When a (100)-oriented rutile germanium(IV) oxide surface (11.2 Å film) is calculated with HSE06, the computed lowest direct bandgap is 3.546 eV. Experiment gives bulk GeO2 (rutile, P42/mnm) a band gap of 4.68 eV.

We ran PBEsol on a thin (100)-oriented layer of GeSiN₂O (about 10 Å thick (on the ordered crystal's own axes), with Sb for the outermost N) and found that its computed lowest direct bandgap is 1.088 eV.

When a (0001)-oriented phenacite-type trigermanium tetranitride surface (7.8 Å film) is calculated with HSE06, the computed lowest direct bandgap is 1.803 eV.

When a (10-10)-oriented wurtzite cadmium(II) telluride surface (No. 186) (15.9 Å film) is calculated with HSE06@PBE, the computed lowest direct bandgap is 1.852 eV. In experiments on CdTe (wurtzite, P63mc), the band gap is 1.53 eV (nanostructure, micro-photoluminescence).

When the (10-10) surface of wurtzite AlN (P63mc) (10.7 Å film) is calculated with PBE+D3(BJ), the computed lowest direct bandgap is 2.809 eV. When bulk AlN (wurtzite, P63mc) is measured, the band gap is 6.2 eV (300 K, direct).

We ran PBE on ZrSiC₂ (No. 160) and found that its computed lowest direct bandgap is 1.032 eV.

When a two-dimensional (2D) nanosheet of ordered MoS₀.₅Se₁.₅ (No. 10) (3 layers) is calculated with HSE06@PBE, the computed lowest direct bandgap is 1.714 eV.

We ran HSE06 on a (010)-oriented titanium(IV) oxide surface (No. 62) (3.8 Å film) and found that its computed lowest direct bandgap is 5.247 eV. Measurements on bulk TiO2 (anatase, I41/amd) find a smallest direct gap of 3.98 eV (experiment quoted from earlier work).